First-principles data

rutile-type SiO2, (001)-oriented surface, 6.7 Å film by SevenNet-l3i5 (machine-learned potential) => surface energy per unit area 2.6 J/m^2; vs measured: SiO2 (amorphous): mean surface energy = 0.259 J/m² (296 K, heat of solution)
orthorhombic intermetallic ZnAl2 (Immm) by MACE-MPA-0 (machine-learned potential) => volume 16 A^3/atom
trigonal Cd2SSe (P3m1), (11-20)-oriented surface, 4.2 Å film by GGA-PBEsol => nearest-neighbor distance averaged over all atoms 2.482 Å, geometric slab thickness excluding atomic radii 2.717 Å, shortest interatomic distance 2.449 Å
vacancy-ordered double perovskite PtCs2Br6, (110)-oriented surface, 15.0 Å film by PBE0@PBE => calculated E_g^dir 3.103 eV; vs measured: bulk PtCs2Br6 (Fm-3m): optical gap = 1.88 eV (powder)
rhombohedral Zr2Hf2C3N (R-3m), (11-20)-oriented surface, 6.5 Å film by GGA-PBEsol => WF 3.2 eV
Bi3Se4 (R-3m), sheet, 2 layers by DFT-LDA => WF 4.8 eV
rhombohedral GaIn3Sb3P (R3m) by GGA-PBEsol => volume 31 A^3/atom
CoCuSi2 (Pmc21), (010) surface, 17.0 Å film by WC => WF 3.9 eV